formula & symmetry & case & theory & remark & result & expt. \\
\hline
InGa2P3 & R3 & - & PET-MAD-S 1.6 (machine-learned potential) & - & cell volume per atom 22.0 Å3/atom & - \\
vacancy-ordered double perovskite rubidium hexaiodopalladate & - & - & HSE06+D3(BJ) & - & calculated E$_g$ 0.36 eV & - \\
AuAl & No. 227 & - & MACE-MPA-0 (machine-learned potential) & - & cell volume per atom 17.4 Å3/atom & - \\
CsTe$_2$O$_6$ & No. 166 & -1% biaxial strain in the (11-20) plane & PBEsol & doubtful: the cells may differ in a second way, such as a distortion that only some of them made, so their differences needn't come from the stated change & ε$_⊥$ (normal to the (11$\bar{2}$0) plane) 1.211 % & - \\
ordered Ca$_{0.5}$Sr$_{0.5}$O$_2$ & No. 97 & - & PBEsol & - & lowest zone-centre optic mode frequency (negative when imaginary) 162.5 cm^-1 & - \\
Cd$_5$Sn & No. 155 & - & LAK & doubtful: it includes the strain energy of another functional's geometry & heat of formation 0.18 eV per atom & - \\
In$_3$AlGaSb$_5$ & No. 8 & - & mBJ & - & calculated minimum direct band gap 0.715 eV & - \\
AgBi$_2$ & No. 14 & on the lattice of AgSb2 & HSEsol & - & calculated E$_g$ 0.00 eV & unstrained AgBi2 (phase not stated): band gap = 0 eV (a metal, no gap) \\
ZnSe & Fm-3m & - & PBEsol & - & volumetric mass density 6.555 g/cm3; nearest-neighbor distance averaged over all atoms 2.634 Å; length of lattice vector a 5.269 Å; mean Zn-site bond distance (CN = 6) 2.634 Å & ZnSe (F-43m): density = 5.27 g/cm³ (300 K) \\
AlGaO$_3$ & No. 155 & - & PBE & - & calculated E$_g$ 4.02 eV & AlGaO3 (alloy, R-3c): band gap = 6.45 eV (film, XPS energy-loss onset) \\
Mo$_3$WS$_5$Se$_3$ & No. 156 & - & PBE+D3(BJ) & - & heat of formation -0.87 eV per atom & - \\
Ge$_2$Sc$_2$Te$_5$ & No. 164 & P-3m1 order with 14% unlike pairs & SCAN & - & density of electronic states g(E) within roughly 0.4 eV on either side of the Fermi level 0.193 states/eV per atom & - \\